Computed values

Formula & Symmetry & Theory & Remark & Result & lab value \\
\hline
Zr$_{12}$O$_{13}$ & Amm2 & r²SCAN & - & net magnetic moment μ 0.00 μB per atom & - \\
pyrochlore Tl$_2$Ge$_2$O$_7$ & - & r²SCAN & - & formation energy from the elements -1.35 eV per atom & - \\
Fm-3m TiN(100) on P63/mmc K3Sb(10-11) & - & r²SCAN+rVV10 with HSE06 band edges & this method failed a lab check: a barrier's change between two metals on one substrate & φ$_{Bn}$ -0.0411 eV; φ$_{Bp}$ 0.910 eV & - \\
Pnma SrSnO3(001) on R3c BiFeO3(11-20) & - & r²SCAN+rVV10 with HSE06 band edges & - & VBO (SrSnO$_3$ relative to BiFeO$_3$) -1.01 eV; CBO (SrSnO$_3$ relative to BiFeO$_3$) -0.817 eV & - \\
cubic LiCl(100)/cubic SrO(100) heterojunction, coincidence cell 2 & - & r²SCAN+rVV10 with HSE06 band edges & - & VBO (LiCl relative to SrO) -2.04 eV; CBO (LiCl relative to SrO) 1.08 eV & - \\
tetragonal FeNi(001) contact to cubic SrTiO$_3$(100) & - & r²SCAN+rVV10 with HSE06 band edges & this method failed a lab check: a barrier's change between two metals on one substrate & φ$_{Bn}$ 0.375 eV; φ$_{Bp}$ 2.96 eV & - \\
Pt3Hf on amorphous HfO2 & - & r²SCAN with HSE06 band edges & a learned potential made the glass; doubtful & φ$_{Bp}$ 3.36 eV & - \\
SiO2 & Fd-3m & QSGW with the vertex & - & vertex-corrected QSGW band gap 10.19 eV; minimum vertical gap E$_g$,dir at the vertex-corrected QSGW level 10.19 eV & SiO2 (P42/mnm): optical gap 8.75 eV (single crystal, 290 K, optical absorption threshold); SiO2 (hexagonal, P3121): band gap 8.9 eV (direct) \\
tricopper silicide & P6$_3$/mmc & r²SCAN & - & calculated band-gap energy 0.00 eV & - \\
bilayer AlGeTe & - & r²SCAN+rVV10 & this method failed a lab check: work of separation & energy per unit area required to separate the layers 0.239 J/m^2 & - \\
amorphous HfSiO$_4$ with a CrHf overlayer & - & r²SCAN & a learned potential made the glass; this method failed a lab check: effective work function on HfO₂ & effective workfunction Φ$_{eff}$ 3.93 eV & - \\
bcc Mo(100) grown on rhombohedral BaNiF$_6$(10$\bar{1}$0) & - & r²SCAN+rVV10 & - & shortest interatomic distance across the interface 2.04 Å; dipole potential step across the interface -3.15 eV & - \\
NaSbO$_3$/BiGaO$_3$ heterojunction (substrate: LaGaO$_3$(001)) & - & a dielectric-dependent hybrid+SOC & - & VBO (NaSbO$_3$ relative to BiGaO$_3$) -1.70 eV; calculated energy gap of NaSbO$_3$ 3.39 eV; calculated energy gap of BiGaO$_3$ 3.23 eV & - \\
hexagonal Co(0001) grown on trigonal Mg$_4$Ta$_2$O$_9$(0001) & - & r²SCAN+rVV10 & this method failed a lab check: work of separation & work per unit area to separate the interface into two free surfaces 0.833 J/m^2 & - \\
Fm-3m Ca(111) on F-43m BAs(111)A, fit 2 & - & r²SCAN+rVV10 with HSE06 band edges & this method failed a lab check: a barrier's change between two metals on one substrate & φ$_{Bn}$ 1.21 eV; φ$_{Bp}$ 0.544 eV & - \\
SrCdPF & P4/nmm & r²SCAN+rVV10 & - & shear modulus 33 GPa; E-modulus 84 GPa & - \\
face-centered cubic Ag(111) grown on cubic SrN$_2$O$_6$(111) & - & r²SCAN+rVV10 & - & shortest interatomic distance across the interface 2.49 Å; dipole potential step across the interface -0.447 eV & - \\
fluorite-type NiSi$_2$(110) grown on cubic C(100), coincidence cell 3 & - & r²SCAN+rVV10 & - & shortest interatomic distance across the interface 1.88 Å & - \\
fcc Au(100) grown on cubic CsPbBr$_3$(100) & - & r²SCAN+rVV10 & this method failed a lab check: work of separation & work per unit area to separate the interface into two free surfaces 0.661 J/m^2 & - \\
hexagonal BN(0001)/hexagonal WSe$_2$(0001) heterojunction & - & r²SCAN+rVV10 with HSE06 band edges & - & VBO (BN relative to WSe$_2$) -1.66 eV; CBO (BN relative to WSe$_2$) 2.44 eV & - \\
In$_{0.5}$Al$_{0.3125}$Ga$_{0.1875}$As/AlSb$_{0.5}$As$_{0.5}$ heterojunction (substrate: InP(001)) & - & HSE06+SOC & - & CBO (AlSb0.5As0.5 relative to In0.5Al0.3125Ga0.1875As) 0.598 eV; VBO (In0.5Al0.3125Ga0.1875As relative to AlSb0.5As0.5) -0.146 eV; calculated energy gap of In$_{0.5}$Al$_{0.3125}$Ga$_{0.1875}$As 1.11 eV; calculated energy gap of AlSb0.5As0.5 1.57 eV & - \\
amorphous ZrO$_2$ with a Pd$_3$Ti overlayer & - & r²SCAN with HSE06 band edges & a learned potential made the glass; doubtful & φ$_{Bp}$ 3.68 eV & - \\
α-W(100) contact to β-TeO$_3$(12$\bar{3}$2) & - & r²SCAN+rVV10 with HSE06 band edges & this method failed a lab check: a barrier's change between two metals on one substrate & φ$_{Bn}$ -0.0277 eV; φ$_{Bp}$ 3.17 eV & - \\
In$_{0.4375}$Ga$_{0.5625}$As$_{0.625}$P$_{0.375}$/In$_{0.5}$Al$_{0.375}$Ga$_{0.125}$P heterojunction (substrate: GaAs(001)) & - & HSE06+SOC & - & CBO (In$_{0.5}$Al$_{0.375}$Ga$_{0.125}$P relative to In$_{0.4375}$Ga$_{0.5625}$As$_{0.625}$P$_{0.375}$) 0.384 eV; VBO (In$_{0.4375}$Ga$_{0.5625}$As$_{0.625}$P$_{0.375}$ relative to In$_{0.5}$Al$_{0.375}$Ga$_{0.125}$P) 0.616 eV; calculated energy gap of In$_{0.4375}$Ga$_{0.5625}$As$_{0.625}$P$_{0.375}$ 1.20 eV; calculated energy gap of In$_{0.5}$Al$_{0.375}$Ga$_{0.125}$P 2.20 eV & - \\
Fm-3m BaF2(110) on I41/amd LuPO4(100) & - & r²SCAN+rVV10 & - & work per unit area to separate the interface into two free surfaces 0.924 J/m^2; shortest interatomic distance across the interface 2.12 Å; dipole potential step across the interface -2.34 eV & - \\
cubic ScSb(100) grown on cubic CdF$_2$(110) & - & r²SCAN+rVV10 & this method failed a lab check: work of separation & work per unit area to separate the interface into two free surfaces 1.28 J/m^2 & - \\
P63/m Nb3Se4(10-10) on P-31m CaSb2O6(10-11) & - & r²SCAN+rVV10 & this method failed a lab check: work of separation & work per unit area to separate the interface into two free surfaces 1.66 J/m^2 & - \\
Ca$_2$MgCdZr$_2$Ti$_2$O$_{12}$ & P4$_2$ & r²SCAN & - & strain ε of the best symmetry-retaining coincidence lattice with Si(001) 0.6 %; minimal coincident interface area (MCIA) with Si(001) at 2% tolerance 59 Å²; epitaxial strain on Si(001) (best simple symmetry-preserving lattice match) 0.6 %; misfit strain for the best simple lattice match to Si(001) 0.6 % & - \\
Sc contact on GaP(110) & - & r²SCAN with HSE06 band edges & this method failed a lab check: a barrier's change between two contacts on one III–V crystal; this method failed a lab check: a barrier's change between two nitrides or other such compounds on Si or Ge & φ$_{Bn}$ 0.971 eV; φ$_{Bp}$ 1.26 eV & - \\
rock-salt LiF(100) grown on tetragonal Sr$_4$As$_2$O(101) & - & r²SCAN+rVV10 & - & work per unit area to separate the interface into two free surfaces 0.432 J/m^2; shortest interatomic distance across the interface 2.55 Å; dipole potential step across the interface -0.144 eV & - \\
fcc Ni(100) grown on fcc Cu(100), coincidence cell 2 & - & r²SCAN+rVV10 & - & work per unit area to separate the interface into two free surfaces 4.78 J/m^2; shortest interatomic distance across the interface 2.48 Å; work function of Ni minus that of Cu 0.403 eV & - \\
Ruddlesden-Popper barium orthostannate & - & r²SCAN & - & formation energy from the elements -2.61 eV per atom & - \\